First-principles data

AlGaTe₂ (space group No. 129), 2:2 superlattice by LDA → calculated energy band gap 0.00 eV
BaHgGe (space group No. 194) by PET-MAD-S 1.6 (machine-learned potential) → ΔEf -0.62 eV atom⁻¹
platinum digermanide (PtGe₂) (space group No. 58) by HISS → cell volume per atom 17.2 Å³ per atom [experimental value: volume = 17.39 Å³/atom (diffraction)]
Ti4Mo (space group I4/m) by revTPSS → calculated energy band gap 0.00 eV
ScInN₂ (space group No. 25), 3:3 superlattice by GGA-PBEsol → cell volume per atom 14.8 Å³ per atom
Mn₂FeIr₂CoGa₂ (space group No. 115) by GGA-PBEsol → average DOS within approximately ±0.4 eV of the Fermi level 0.677 states/eV per atom, spin polarisation in the vicinity of the Fermi level 78.32 %, maximum site-projected spin moment 2.859 Bohr magnetons
SrYO₂I (space group No. 107) by TASK → calculated energy band gap 4.65 eV
Sc4RuCuAgGa (space group R-3m), 2 + 2 superlattice by SevenNet-0 (machine-learned potential) → G_VRH 19.40 GPa, E_VRH 54.38 GPa, elastic modulus C11 121.2 GPa, elastic modulus C12 79.12 GPa, elastic modulus C13 73.91 GPa, elastic modulus C33 131.5 GPa